Computed values

We ran MS2 on tetragonal zinc difluoride (pressure: 6 GPa) and found that its calculated minimum direct band gap is 3.663 eV. Experiment gives ZnF2 (P42/mnm) at ambient pressure a band gap of 7.0 eV. When Mo6SiGe [Pm-3] is calculated with PET-OMAD-S (machine-learned potential), the incompressibility is 241 GPa. When hexagonal close-packed rhenium ((10-10) plane strained biaxially by -1.5%) is calculated with PET-MAD-S 1.6 (machine-learned potential) (remark: without LO-TO splitting), the maximum zone-center phonon frequency (no LO-TO splitting) is 127 cm-1. We ran LAK on orthorhombic PdLi2O2 [#71] (-2.25% uniaxial deformation along [010], cell otherwise fixed) and found that its electron band mass is 0.95 m₀. We ran DFT (LDA) on tetragonal Pt2GeSi [#123] (remark: doubtful: it includes the strain energy of another functional's geometry) and found that its enthalpy of formation is -0.27 eV/atom. We ran DFT-r2SCAN on tetragonal CuRuW2 [#139] and found that its V/N is 14.2 Å³ per atom. When B1 lanthanum phosphide is calculated with PET-OMAD-S (machine-learned potential), the V/N is 26.9 Å³ per atom. Measurements on LaP (Fm-3m) find a volume of 27.34 Å³/atom (diffraction). When hexagonal close-packed lutetium is calculated with DFT-PBEsol, the V/N is 27.6 Å³ per atom. In experiments on it, the volume is 29.69 Å³/atom (diffraction). We ran DFT-PBE on ZrN [P63/mmc] (remark: doubtful) and found that its average electron speed at the Fermi level is 4.580 10⁵ m/s. We ran GLLB-SC on CsO [P63/mmc] (remark: doubtful) and found that its direction-averaged hole mass mh (harmonic mean) is 2.422 m₀. When orthorhombic indium(I) iodide [#63] (pressure: 4 GPa) is calculated with PET-OMAD-S (machine-learned potential), the V/N is 30.0 Å³ per atom. As measured, InI (Cmcm) at ambient pressure has a volume of 37.35 Å³/atom (diffraction). When C54 TiSi2 [Fddd] is calculated with DFT-PBE, the V/N is 14.2 Å³ per atom. Experiment gives it a volume of 14.14 Å³/atom (diffraction). We ran PET-OMAD-S (machine-learned potential) on cubic KCs3Cl4 [#221] and found that its G_VRH is 6.89 GPa, its E_VRH is 17.66 GPa, its ω_max(Γ) of the simulation cell is 120.9 cm-1, its energy of mixing ΔE_mix (reference states: KCl and CsCl, both in space group Fm-3m) is 23.39 meV/atom, its νH is 0.282 and its longitudinal sound velocity vl (polycrystalline) is 2.712 km s⁻¹. We ran DFT-PBEsol on wurtzite CuCl [P63mc] and found that its incompressibility is 62 GPa. Experiment gives CuCl (F-43m) a bulk modulus of 38.1 GPa (powder, high-pressure neutron diffraction). We ran DFT-PBE on Ti2TaRu3 [P4/mmm] and found that its enthalpy of formation is -0.60 eV/atom. When tetragonal VZrC2 [#123] (in the unit cell of TiVC2) is calculated with DFT-PBEsol, the mean nearest-neighbour distance is 2.093 angstrom and the average Zr-site bond length (6 nearest neighbors) is 2.102 angstrom.